DFT results

At the PET-MAD-S 1.6 (machine-learned potential) level, KBaSF in #129 shows a volume of 25.7 Å^3/atom.

At the DFT-HSE06 level, Li2NiO2 (lithium nickel oxide) in #164 shows a magnetization M of 0.40 μB/atom.

At the DFT-HSE06 level, the W-Pd-Ni compound WPdNi4 in #216 shows a lowest ω_opt(Γ) (< 0 if imaginary) of 88.75 cm^-1.

At the DFT-PBEsol level, Y3TaSe7 (yttrium tantalum selenide) in #63 shows a bulk modulus B of 70 GPa.

According to DFT-HSE06, AgZnInSe3 (silver zinc indium selenide) in #8 has a calculated VBM–CBM gap of 0.94 eV.

According to r2SCAN+D4, RbNa2H3 in Immm has a calculated VBM–CBM gap of 3.55 eV.

At the PET-OMAD-S (machine-learned potential) level, Ag2ZnGeS2Se2 in Fmm2 shows a lowest ω_opt(Γ) (< 0 if imaginary) of 42.65 cm^-1.

At the HISS level, TiHfCN in #25 (with the lattice vectors of TiNbCN) shows a density of states within about 0.2 eV of the Fermi energy of 0.304 states/eV per atom and a Fermi velocity averaged over the Fermi surface of 4.543 10⁵ m/s.

According to PET-OMAD-S (machine-learned potential), 3R-cuprous aluminate has a volume of 9.9 Å^3/atom. Experimentally, it has a volume of 10.04 Å³/atom (diffraction).

According to MS2, MoNiAs in P-62m has a calculated VBM–CBM gap of 0.00 eV.

At the DFT-PBEsol level, SrIr2O6 (strontium iridium oxide) in #162 shows a density of states within about 0.2 eV of the Fermi energy of 0.831 states/eV per atom, a spin polarization near the Fermi level of 10.98 % and a maximum local spin moment of 0.351 Bohr magnetons.

At the DFT-HSE06 level, AgPS in #62 ((001)-plane biaxial strain: -1.2%) shows a volume of 20.8 Å^3/atom.

According to rVV10, ordered In0.75Ga0.25Te0.5Se0.25S0.25 in #8 (sheared by +4.5% between the [001] and [010] axes) has a total energy per atom referenced to zero strain of 4.015 meV per atom and a shear stress component of 0.882 GPa.

According to DFT-PBEsol, the W-Ir-Ga compound WIr2Ga in #123 has a (ρλ)_avg over directions of 10.51 10⁻¹⁶ Ω m², a ρλ figure of merit for basal-plane transport of 10.41 10⁻¹⁶ Ω m², a ρλ product along [001] of 10.72 10⁻¹⁶ Ω m², a VRH Poisson's ratio of 0.300, a vL (polycrystal) of 5.011 km s⁻¹ and a polycrystalline transverse sound velocity of 2.676 km s⁻¹.

At the DFT-PBEsol level, YCuOSe in #129 (external pressure of 5 GPa) shows a volume of 15.1 Å^3/atom.

At the mBJ level, Mg5CdO6 (magnesium cadmium oxide) in #187 shows a calculated smallest direct gap of 3.435 eV.

According to HISS, CdZn2Se3 (cadmium zinc selenide) in #156 (remark: without LO-TO splitting) has a highest optical phonon frequency at Γ of 234 cm^-1.

At the DFT-PBEsol level, VWGe2Si2 in C2/m (on the lattice of TaWGe2Si2) shows a calculated VBM–CBM gap of 0.00 eV.

At the DFT-HSE06 level, ordered MgSn0.75Ge0.25Sb2 in #1 shows a formation energy of -0.18 eV atom⁻¹.

At the DFT-HSE06 level, SrGaN in P4/nmm (-1% uniaxial strain along [100]) shows a lowest ω_opt(Γ) (< 0 if imaginary) of 59.19 cm^-1.

According to PBEsol+DMFT, the Ni-Sn compound NiSn in #198 has a highest long-lived on-site d-electron moment in the paramagnetic (PM) phase of 0.032 Bohr magnetons, a largest instantaneous d-shell magnetic moment of 0.941 Bohr magnetons and a ratio of the quasiparticle effective mass to the band mass of 1.228.

At the PET-OMat-S (machine-learned potential) level, the Ti-Au-Zn compound Ti2AuZn in #139 (remark: without LO-TO splitting) shows a highest optical phonon frequency at Γ of 214 cm^-1.

At the rVV10 level, AgNCO in #11 (uniaxial strain ε = -3% along [100]) shows a lowest ω_opt(Γ) (< 0 if imaginary) of 38.17 cm^-1.

According to PET-OMAD-S (machine-learned potential), In6GaNAs6 in #160 (remark: without LO-TO splitting) has a highest optical phonon frequency at Γ of 512 cm^-1.